Calculated properties

Formula	Space group	Case	Theory	Theoretical Eg [eV]	experimental value
ThH2Br2	P-3m1	start: r²SCAN	GW (G0W0@r²SCAN)	4.1	-
NaLaGe	Pnma	-	hybrid DFT (HSE06)	0.0	-
Cs2AgGeBr4Cl2	P4/mmm	-	r²SCAN+rVV10	0.0	-
Sc2MoC2N	P-3m1	-	DFT (r2SCAN)	0.0	-
Cs2RbBiCl6	R-3	-	hybrid DFT (HSE06)	5.0	-
Suzuki-type Li6MgBr8	Fm-3m	-	DD-RSH-CAM with spin-orbit coupling	7.4	-
ScNbO4 (scandium orthoniobate)	C2	-	hybrid DFT (HSE06)	3.7	ScNbO4 (monoclinic wolframite-type, P2/c): band gap 4.8 eV (powder, UV-vis diffuse reflectance)
SrCdSn2O6	R3	-	hybrid DFT (HSE06)	3.3	-